First-principles data

hybrid DFT (HSE06) predicts that LaFe2P2 (I4/mmm) (at 6 GPa) has a calculated bandgap energy of 0.00 eV. Experiment gives LaFe2P2 (I4/mmm) at ambient pressure a band gap of 0 eV (a metal, no gap).

DFT (LDA) gives Ag2AsS3 (Imm2) a volume per atom of 20.8 Å3/atom.